{"compound": "CsRbClI", "space_group": "P4mm", "system": "-3.6% biaxial strain in the (001) plane", "method": "GW (G₀W₀@LDA)", "computed direct band gap [eV]": 6.260}
{"compound": "HfMoC₂", "space_group": "R3̄m", "method": "r²SCAN", "volume [Å³/atom]": 11.3}
{"compound": "PtAs₂O₆", "space_group": "P3̄1m", "method": "HSE", "computed energy gap [eV]": 0.00}
{"compound": "HgAs₂O₆", "space_group": "P3̄1m", "system": "+2.25% biaxial strain in the (0001) plane", "method": "HSE06@PBE", "computed direct band gap [eV]": 2.921}
{"compound": "Li₂TaNbO₆", "space_group": "R3", "system": "+1.6% biaxial strain in the (0001) plane", "method": "DFT-LDA", "volume [Å³/atom]": 10.4}
{"compound": "WC-type tungsten mononitride", "method": "r2SCAN+SOC", "computed energy gap [eV]": 0.00}
{"compound": "Al₂NP", "space_group": "R3m", "system": "+0.5% uniaxial strain along [1-100]", "method": "PET-OMAD-S (machine-learned potential)", "strain-induced change in total energy [meV per atom]": 0.203, "longitudinal stress in uniaxial tension (+) or compression (−) [GPa]": 0.784}
{"compound": "WMoSe4", "space_group": "P-6m2", "method": "PBE+D3(BJ)", "formation enthalpy [eV atom⁻¹]": -0.62}
{"compound": "TiSi₂O₆", "space_group": "C222", "system": "-3% biaxial strain in the (001) plane, other dimensions held", "method": "rigid-ion Morse (force field)", "strain-induced change in total energy [meV per atom]": 22.14, "average in-plane stress (σ_xx + σ_yy)/2 (tensile > 0) [GPa]": -7.984}
{"compound": "L12 ScPt₃", "space_group": "Pm3̄m", "method": "CHGNet 0.3.0 (machine-learned potential)", "lowest ω_opt(Γ) (< 0 if imaginary) [cm^-1]": 71.05}
{"compound": "TaSe2", "system": "sheet, on the lattice of TaS2", "method": "GGA-PBE", "mean density of states in a window of roughly ±0.2 eV centred on E_F [states/eV per atom]": 0.888}
{"compound": "ZrWC", "space_group": "P3m1", "method": "PET-OMat-S (machine-learned potential)", "formation enthalpy [eV atom⁻¹]": -0.39}
{"compound": "BaSr₂Ge₃O₉", "space_group": "P4/mmm", "system": "+4.5% biaxial strain in the (110) plane, other dimensions held", "method": "GGA-PBEsol", "mean density of states in a window of roughly ±0.4 eV centred on E_F [states/eV per atom]": 0.232, "strain-induced change in total energy [meV per atom]": 52.62, "average in-plane stress (σ_xx + σ_yy)/2 (tensile > 0) [GPa]": 14.95}
{"compound": "SrZn₂", "space_group": "Fd3̄m", "method": "RPBE", "volume [Å³/atom]": 23.8, "expt.": "SrZn2 (Imma): volume = 24.28 Å³/atom (diffraction)"}
{"compound": "LiRuIn2", "space_group": "Fm-3m", "system": "+4.5% biaxial strain in the (110) plane", "method": "GGA-PBEsol", "lowest ω_opt(Γ) (< 0 if imaginary) [cm^-1]": 96.72}
{"compound": "HfSi₄C₅", "space_group": "I4̄", "method": "GLLB-SC", "directionally averaged hole effective mass (harmonic mean) [m_0]": 1.436}
{"compound": "L11 PtCu", "system": "-1% biaxial strain in the (0001) plane", "method": "GGA-PBE", "volume [Å³/atom]": 13.9}
{"compound": "cesium manganese iodide (CsMnI₃)", "space_group": "P6₃/mmc", "method": "GGA-PBEsol", "remark": "doubtful", "directionally averaged hole effective mass (harmonic mean) [m_0]": 1.481}
{"compound": "Pb2ZrTiO6", "space_group": "Pmm2", "method": "PBE0", "computed energy gap [eV]": 4.14}
{"compound": "Zr₂InC MAX phase", "space_group": "P6₃/mmc", "system": "+3% biaxial strain in the (0001) plane", "method": "MACE-MPA-0 (machine-learned potential)", "strain-induced change in total energy [meV per atom]": 24.79, "average in-plane stress (σ_xx + σ_yy)/2 (tensile > 0) [GPa]": 6.738}
{"compound": "Si₃GeSn₂", "space_group": "Imm2", "system": "-1.5% uniaxial strain along [010]", "method": "GGA-PBE", "volume [Å³/atom]": 25.6}
{"compound": "SnPbO₃", "space_group": "Amm2", "system": "-2.4% biaxial strain in the (001) plane", "method": "DFT-LDA", "computed energy gap [eV]": 1.60, "expt.": "unstrained SnPbO3 (Fd-3m): band gap = 2.8 eV (powder, UV-vis diffuse reflectance)"}
{"compound": "lanthanum niobate (LaNbO₄)", "space_group": "P2/c", "system": "on the lattice of YNbO4", "method": "HSEsol", "computed energy gap [eV]": 5.05, "expt.": "LaNbO4 (C2/c): optical gap = 4.35 eV (from a fit that allows for excitons, at an unstated temperature, by diffuse reflectance, on a powder)"}
{"compound": "Ta₅TiC₃Si₃", "space_group": "Cm", "method": "PW91", "mean density of states in a window of roughly ±0.4 eV centred on E_F [states/eV per atom]": 0.428}